Simulation summary

LaScS₃ [Pnma] by WC -> theoretical VBM–CBM gap 1.6 eV
GeSe, sheet by HSE06 -> theoretical VBM–CBM gap 1.3 eV
hexagonal diamond Si [P6₃/mmc], (101̄0) plane strained biaxially by +0.5% by GW (G₀W₀@LDA) -> theoretical VBM–CBM gap 1.0 eV; vs experimental value: unstrained Si (4-layer polytype, P63/mmc): band gap = 1.2 eV (optical transmission)
Bi₃AlO₆ [R3] by HSE06@PBE -> theoretical VBM–CBM gap 3.5 eV
Co₃Pd₂Ni₃ [Pm] by r2SCAN+rVV10 -> theoretical VBM–CBM gap 0.0 eV
SnBi₂Te₄ [I4̄m2], in the GeBi₂Te₄ lattice by LDA -> theoretical VBM–CBM gap 0.0 eV
Mg₄As₂S [P6̄m2] by HSE06+D3(BJ)-ATM -> theoretical VBM–CBM gap 1.3 eV
defect chalcopyrite ZnIn₂Te₄, (001) plane strained biaxially by -1% by LDA -> theoretical VBM–CBM gap 0.8 eV; vs experimental value: unstrained ZnIn2Te4 (I-4): band gap = 1.4 eV (roughly, a direct gap, at an unstated temperature, by optical absorption)
α-Al₂O₃, under an applied pressure of 3 GPa by PBEsol -> theoretical VBM–CBM gap 6.2 eV; vs experimental value: Al2O3 (R-3c) at ambient pressure: band gap = 8.8 eV
MoTaW2 [Cmm2], on the lattice of TiTaW2 by PBE -> theoretical VBM–CBM gap 0.0 eV
cubic SrTiO3 [Pm-3m], -1.6% biaxial strain in the (001) plane by HSE06 -> theoretical VBM–CBM gap 3.2 eV; vs experimental value: unstrained SrTiO3 (Pm-3m): band gap = 3.2 eV (bulk)
Cs₂Al₂SO₃ [R3̄m] by LDA -> theoretical VBM–CBM gap 3.6 eV
tungstenite (WS₂) [P6₃/mmc] by PBE0 -> theoretical VBM–CBM gap 2.2 eV; vs experimental value: band gap = 1.35 eV (2H, bulk)
Ti₂TaNbN₄ [Pmm2] by optB88-vdW -> theoretical VBM–CBM gap 0.0 eV
NiSe [P6₃mc] by HSE06 -> theoretical VBM–CBM gap 0.0 eV
cubic BaTiO₃ [Pm3̄m] by HSEsol -> theoretical VBM–CBM gap 3.0 eV; vs experimental value: band gap = 3.41 eV (thermal gap from high-temperature equilibrium conductivity (above 600 C), conductivity minimum vs PO2)
NbTa [Cmmm] by PBE -> theoretical VBM–CBM gap 0.0 eV
Hf2ZrCN2 [C2/m], C2/m order by PBEsol -> theoretical VBM–CBM gap 0.0 eV
PbSrHfTiO6 [Pmm2], on the lattice of BaSrHfTiO6 by HSE06 -> theoretical VBM–CBM gap 3.7 eV
CsRbPdBr₅Cl [Imm2] by HSE06@PBE -> theoretical VBM–CBM gap 1.5 eV
Sn₂PtS₆ [P3̄m1] by HSE06@PBE -> theoretical VBM–CBM gap 1.3 eV
HfW3C2N2 [Pmm2] by revTPSS -> theoretical VBM–CBM gap 0.0 eV
Ga₂PAs [P3m1] by PBE -> theoretical VBM–CBM gap 0.7 eV; vs experimental value: Ga2PAs (alloy, F-43m): band gap = 2.0 eV (300 K)
FeRuCo₆Si₈ [R3] by PBEsol -> theoretical VBM–CBM gap 0.0 eV
zinc-blende GaP [F-43m] by SCAN -> theoretical VBM–CBM gap 1.9 eV; vs experimental value: band gap = 2.24 eV (sphalerite, 298 K)
TiSn₂PtS₈ [P2/m], -2.25% [100] uniaxial strain, lateral dimensions fixed by PBE+D3(BJ) -> theoretical VBM–CBM gap 0.0 eV
SbTaCl8 [Cmmm] by HSE06@PBE -> theoretical VBM–CBM gap 2.1 eV
NaVPO₅ [C2/c], spin-restricted by AM05 -> theoretical VBM–CBM gap 0.0 eV
MgTiS3 [P1], +0.75% shear strain between [100] and [010] by HSE06 (remark: doubtful: the differences between the cells may be largely numerical noise or rounding) -> theoretical VBM–CBM gap 0.9 eV
GeBi₂S₂Te₂, sheet by GLLB-SC -> theoretical VBM–CBM gap 0.6 eV
ZrTa₃Nb₄N₈ [P3m1], under an applied pressure of 12 GPa by MS2 -> theoretical VBM–CBM gap 0.0 eV
Ga₄P₃As [Amm2] by optB88-vdW -> theoretical VBM–CBM gap 1.0 eV; vs experimental value: GaP0.75As0.25 (alloy, F-43m): band gap = 2.12 eV (300 K, indirect, single-crystal epitaxial film, optical measurement)